Calculations on a 2D sheet of GeP in P-3m1, No. 164 (thickness 1 layer) with r2SCAN+D3(BJ) yield an electron affinity of 4.42 eV.
With r2SCAN+rVV10+SOC, we obtain for the (010) surface of ScIn2N3 in Immm (7.0 Å film) an electron affinity of 3.35 eV.
With BEEF-vdW, we obtain for the (110) surface plane of Sr2GeO4 in P21/m, No. 11 (7.9-Å-thick slab) an electron affinity of 2.12 eV.
With DFT-HSE06, we obtain for the (010) surface plane of Cd3Se2Te in Fdd2, No. 43 (13.2-Å-thick slab) an electron affinity of 4.13 eV.
Calculations on the (001) surface plane of SrV2O6 in C2/c, No. 15 (5.6-Å-thick slab) with DFT-HSE06 yield an electron affinity of 4.91 eV.
With r2SCAN+D4, we obtain for the (010) surface plane of In2Ga3AsSb4 in Imm2, No. 44 (6.6-Å-thick slab) an electron affinity of 4.58 eV.
With DFT-r2SCAN, we obtain for the (100) surface of MgZn2Se2Te in Imm2 (8.3 Å film) an electron affinity of 3.28 eV.
Calculations on the (100) surface of ZnO in I4/m (8.2 Å film) with DFT-PBEsol yield an electron affinity of 4.24 eV. In the lab, ZnO (P63mc) shows an electron affinity of 4.42 eV (photoemission ionisation energy minus band gap).
With DFT (LDA), we obtain for the (110) surface plane of Bi2Ti2O7 in C2/m, No. 12 (5.6-Å-thick slab) an electron affinity of 4.77 eV.
With DFT-r2SCAN, we obtain for the (010) surface plane of Rb2Cd2OSe2 in C2/m, No. 12 (8.5-Å-thick slab) an electron affinity of 2.69 eV.
With DFT (LDA), we obtain for the (11-20) surface plane of ScAlN2 in P3m1, No. 156 (8.3-Å-thick slab) an electron affinity of 2.46 eV.
Calculations on a sheet of CuC3NH4I in P-1 (1 layer) with SOGGA yield an electron affinity of 3.39 eV.
Calculations on the (110) surface plane of Rb2PdCl3I in Amm2, No. 38 (6.2-Å-thick slab) with DFT-r2SCAN yield an electron affinity of 3.87 eV.
With DFT-PBEsol, we obtain for the (11-20) surface of CsTlZn2Sb2 in P-3m1 (4.5 Å film) an electron affinity of 2.90 eV.
Calculations on the (11-20) surface plane of B4PAsSb2 in R3m, No. 160 (7.0-Å-thick slab) with DFT-r2SCAN yield an electron affinity of 4.64 eV.
Calculations on the (100) surface plane of CsPb2F5 in I4/mmm, No. 139 (7.1-Å-thick slab) with DFT-PBEsol (remark: doubtful: the cell's symmetry or starting geometry may have kept it from a lower structure) yield an electron affinity of 2.25 eV.
With r2SCAN+D4, we obtain for the (010) surface plane of CsK2Br3 in Immm, No. 71 (13.7-Å-thick slab) an electron affinity of 1.03 eV.
Calculations on a (100) film of BaAl2S4 (about 8 Å thick (on the ordered crystal's own axes)) with DFT-PBEsol yield an electron affinity of 2.76 eV.
With SCAN, we obtain for a 2D sheet of PbBi2S4 in R-3m, No. 166 (thickness 1 layer) an electron affinity of 5.21 eV.
With DFT-HSE06, we obtain for the (010) surface plane of Na4GaI5 in C2/m, No. 12 (9.1-Å-thick slab) an electron affinity of 1.93 eV.
Calculations on the (110) surface plane of Cu2HfSe3 in C2/m, No. 12 (3.7-Å-thick slab) with DFT-PBEsol yield an electron affinity of 4.41 eV.
Calculations on the (11-20) surface plane of Cs5AuAs2 in R-3m, No. 166 (9.2-Å-thick slab) with DFT-HSE06 yield an electron affinity of 1.79 eV.
Calculations on the (100) surface plane of In3Ga2P5 in C2, No. 5 (18.0-Å-thick slab) with HSE06@PBE yield an electron affinity of 3.14 eV.
Calculations on a (010) film of CaMgO2 (about 9 Å thick, with Cu for the outermost Mg) with DFT-PBEsol yield an electron affinity of 3.79 eV.
With DFT-PBEsol, we obtain for the (100) surface plane of Cs2PdS2 in Cmc21, No. 36 (7.4-Å-thick slab) an electron affinity of 1.85 eV.
Calculations on the (110) surface plane of Ca2V2O7 in C2/m, No. 12 (5.6-Å-thick slab) with DFT-PBEsol yield an electron affinity of 3.67 eV.
Calculations on the (11-20) surface of CsCaInBr6 in P312 (10.8 Å film) with DFT-PBEsol yield an electron affinity of 4.21 eV.
With mBEEF, we obtain for the (010) surface plane of Ga6P5Sb in Cm, No. 8 (17.6-Å-thick slab) an electron affinity of 4.37 eV.
With DFT-PBEsol, we obtain for the (101) surface plane of MgGa2Te4 in I-42m, No. 121 (5.4-Å-thick slab) an electron affinity of 4.28 eV.
With HLE16, we obtain for a sheet of Pd2GeO6 in C2/m (2 layers) an electron affinity of 8.71 eV.
With mBEEF, we obtain for the (11-20) surface plane of KScSe2 in R3m, No. 160 (17.7-Å-thick slab) an electron affinity of 2.72 eV.
Calculations on the (110) surface of KAuC2 in P4/mmm (6.0 Å film) with TPSS yield an electron affinity of 2.41 eV.